Na3LiSr2O4 (space group Cm) (-2% biaxial strain in the (100) plane) was studied in TASK, where its theoretical minimum vertical band gap equals 5.393 eV. When AlN (F-43m) is measured, the smallest direct gap is 5.93 eV (film, spectroscopic ellipsometry). Within HSE06, AlN (space group Fm-3m) (-1.6% uniaxial strain along [111]) is found to have a theoretical minimum vertical band gap of 7.352 eV. Within r2SCANh, Rb3VO4 (space group I-42m) (in the K3VO4 lattice) is found to have a theoretical minimum vertical band gap of 5.032 eV. In experiments on MgZn2O3 (alloy, P63mc), the band gap is 3.99 eV (film, optical transmission). Within CAM-B3LYP, MgZn2O3 (space group P3m1) (+4.5% biaxial (0001) strain at constant perpendicular cell length) is found to have a theoretical minimum vertical band gap of 5.814 eV. Within HSE06+D3, AlSCl (space group P3m1) is found to have a theoretical minimum vertical band gap of 5.178 eV. RbKAlF5 (space group Pmmm) (+4.5% shear strain between [010] and [100]) was studied in HSE06, where its theoretical minimum vertical band gap equals 8.505 eV. Nb2MoO8 (space group P1) was studied in MN12-SX, where its theoretical minimum vertical band gap equals 4.092 eV. Mg2ZnO3 (space group I4/mmm) (uniaxially strained by -0.8% along [001]) was studied in TM, where its theoretical minimum vertical band gap equals 3.483 eV. Within r2SCAN-L, SrGeP2 (space group I-42d) is found to have a theoretical minimum vertical band gap of 1.598 eV. B2NP (space group P-4m2) (at 8 GPa) was studied in MS2, where its theoretical minimum vertical band gap equals 0.753 eV. beta-TeO3 (under an applied pressure of 2 GPa) was studied in HSEsol, where its theoretical minimum vertical band gap equals 3.002 eV. Experiment gives TaNO (C2/m) a smallest direct gap of 2.59 eV (powder, optical). TaNO (space group I41md) was studied in HSE06, where its theoretical minimum vertical band gap equals 3.021 eV.